Simulation summary

Q: What does PBEsol give for MgO2Zn [P3m1]?
A: The computed lowest direct band-gap energy E_dir is 1.491 eV.
Measurements on MgO2Zn (alloy, P63mc) find a band gap of 4.5 eV (film).